* Re2Se3S, freestanding sheet, -1.5% biaxial strain in its plane: PET-MAD-S 1.6 (machine-learned potential) strain energy 6.415 meV per atom, mean in-plane stress (σxx + σyy)/2 (negative in compression) -2.180 N/m
* nickel: DFT (PBEsol) magnetic moment 0.66 μ_B/atom [experiment: saturation moment per atom = 0.61 μB (fcc, 0 K)]
* MoO3, sheet, +2.4% biaxial strain in its plane: DFT (PBE) calculated energy band gap 2.03 eV
* rutile tantalum dioxide (P4_2/mnm): SevenNet-0 (machine-learned potential) cell volume per atom 12.0 Å3/atom [experiment: TaO2 (I41/a): volume = 11.31 Å³/atom (diffraction)]
* Ga3PAs2 (Cm), Cm order: r2SCAN meta-GGA formation energy from the elements -0.47 eV/atom
* nickel trialuminide (R-3m): EAM (force field) (remark: doubtful: it relaxed to a cell whose proportions differ from the given one's by over 8%) cell volume per atom 15.3 Å3/atom
* Ba3SrBi2 (Immm), -0.75% biaxial strain in the (010) plane: DFT (PBE) cell volume per atom 44.7 Å3/atom
* Cu2GaAl2 (P3m1), at 6 GPa: DFT (PBEsol) cell volume per atom 13.8 Å3/atom
* SnSiO4 (I4_1/a): PBE0@PBE calculated minimum direct energy gap 4.236 eV
* BaGa2H2 (P-3m1), +1.5% uniaxial strain along [0001]: r2SCAN meta-GGA min. optical phonon freq. at Γ (imag. as negative) 94.88 1/cm
* Ga3In2Sb5 (Imm2): PET-MAD-S 1.6 (machine-learned potential) min. optical phonon freq. at Γ (imag. as negative) 41.55 1/cm
* GaIn3N4 (Pm), +2% biaxial strain in the (001) plane: DFT-LDA calculated energy band gap 0.00 eV